DFT results

* SiS2 (space group Pnnm): optB88-vdW cell volume per atom 17.7 Å³ per atom [lab value: SiS2 (I-42d): volume = 21.34 Å³/atom (diffraction)]
* trigonal CsYW₂O₈ (space group P-3m1): HSE06 cell volume per atom 22.1 Å³ per atom
* orthorhombic In₃Ga₃PAs₅ (space group Pmm2): HISS+SOC cell volume per atom 24.6 Å³ per atom
* Hf2GeN (space group P63/mmc), +2.4% biaxial strain in the (0001) plane: HSE06 cell volume per atom 15.6 Å³ per atom
* rhombohedral In₄AlN₂As₃ (space group R3m): r²SCAN+SOC cell volume per atom 21.7 Å³ per atom
* rhombohedral SiGe₃ (space group R3m): LDA cell volume per atom 21.2 Å³ per atom
* Mg3Zn3S2Te2Se2 (space group Cm): PET-MAD-S 1.6 (machine-learned potential) cell volume per atom 25.3 Å³ per atom
* monoclinic Sc₃HfZr₂P₆ (space group C2/m): HSE06 cell volume per atom 18.3 Å³ per atom